Simulation summary

Ni8Co4Fe (space group C2/m, #12) | SevenNet-l3i5 (machine-learned potential) | volume: 10.8 Å^3/atom
Sr5BaO6 (space group C2/m, #12) | HSE | volume: 17.9 Å^3/atom
Sn5SSe3Te (space group I4mm), +1% uniaxial strain along [001] | HSE | volume: 28.3 Å^3/atom
ordered SrCaMg0.5Cd0.5P2 (space group Cm, #8), under uniaxial strain of +1% in the [100] direction | r²SCAN | volume: 25.1 Å^3/atom
FeRb3O4 (space group I4/mmm, #139) | r²SCAN | volume: 19.7 Å^3/atom
BiSc2Y2Te3 (space group Cmmm, #65) | BEEF-vdW | volume: 28.6 Å^3/atom
Cu6Sn (space group R-3m) | HSE | volume: 13.5 Å^3/atom
silver indium telluride (space group I-42d, #122), (100)-plane biaxial strain: +1% | CHGNet 0.3.0 (machine-learned potential) | volume: 35.2 Å^3/atom [experimental value: unstrained AgInTe2 (I-42d): volume = 33.02 Å³/atom (diffraction)]
MgCa (space group Pm-3m, #221) | GGA-PBEsol | volume: 30.2 Å^3/atom
Bi4CuPd3Sr2 (space group P-4m2, #115), under uniaxial strain of -1.6% in the [100] direction | HISS | volume: 25.1 Å^3/atom
Ca3Sc3Si2TaO14 (space group P321, #150) | r²SCAN | volume: 13.1 Å^3/atom
rhombohedral CuLaO3, (0001)-plane biaxial strain: +1% | GGA-PBEsol | volume: 11.4 Å^3/atom [experimental value: unstrained CuLaO3 (R-3c): volume = 11.54 Å³/atom (diffraction)]
Ir3Ge7-type molybdenum antimonide, under uniaxial strain of -2% in the [001] direction | GGA-PBEsol | volume: 21.6 Å^3/atom
Al2Cu6CoRh3 (space group Cm, #8) | r²SCAN | volume: 12.5 Å^3/atom
In4NP2As (space group Pm) | GGA-PBEsol | volume: 23.1 Å^3/atom
AlCr (space group P4/nmm, #129) | r²SCAN | volume: 12.9 Å^3/atom
Pt2Mo (space group Immm, #71), (010)-plane biaxial strain: -1% | SevenNet-l3i5 (machine-learned potential) | volume: 15.4 Å^3/atom [experimental value: unstrained Pt2Mo (Immm): volume = 14.77 Å³/atom (diffraction)]
GaBa2O3Br (space group P4/nmm, #129), at p = 6 GPa | PET-OMAD-S (machine-learned potential) | volume: 16.9 Å^3/atom
ordered In0.25Al0.75As (space group I4/mmm, #139) | CHGNet 0.3.0 (machine-learned potential) | volume: 20.3 Å^3/atom
WHf3O8 (space group P-4m2, #115) | SevenNet-0 (machine-learned potential) | volume: 11.1 Å^3/atom
ordered PbS0.4Se0.2Te0.4 (space group I4mm, #107), at p = 2 GPa | GGA-PBEsol | volume: 28.5 Å^3/atom
Zr4NO (space group I4_1md, #109), under uniaxial strain of -3% in the [001] direction | r²SCAN | volume: 15.8 Å^3/atom
SnPbS2 (space group Amm2, #38), (001)-plane biaxial strain: -0.5% | rVV10 | volume: 25.9 Å^3/atom
IrLi2AgH6 (space group P-3m1, #164), (0001)-plane biaxial strain: +0.5% | PET-MAD-S 1.6+D3(BJ) (machine-learned potential) | volume: 10.1 Å^3/atom
Ca5PdAg4 (space group P4/mmm), -0.5% uniaxial strain along [100] | HSE | volume: 25.4 Å^3/atom
Pt2Mo-type VNi2 (space group Immm) | AM05 | volume: 10.9 Å^3/atom [experimental value: volume = 11.57 Å³/atom (diffraction)]
AlScCs2C4O12 (space group P-1, #2) | GGA-PBEsol | volume: 13.8 Å^3/atom
ordered GaSe0.625S0.375 (space group P3m1, #156) | r2SCAN+D4 | volume: 23.5 Å^3/atom
Cu2HfS2Se (space group C2/m) | GGA-PBEsol | volume: 19.3 Å^3/atom
AlB2-type YB2 (space group P6/mmm) | GGA-PBEsol | volume: 11.8 Å^3/atom [experimental value: volume = 11.98 Å³/atom (diffraction)]
hexagonal tungsten carbide (space group P-6m2, #187), (11-20)-plane biaxial strain: -0.75% | PET-MAD-S 1.6 (machine-learned potential) | volume: 10.4 Å^3/atom [experimental value: unstrained WC (P-6m2): volume = 10.38 Å³/atom (diffraction)]
MgBa2SeO6 (space group Fm-3m, #225), (001)-plane biaxial strain: -2.4% | MACE-MPA-0 (machine-learned potential) | volume: 12.9 Å^3/atom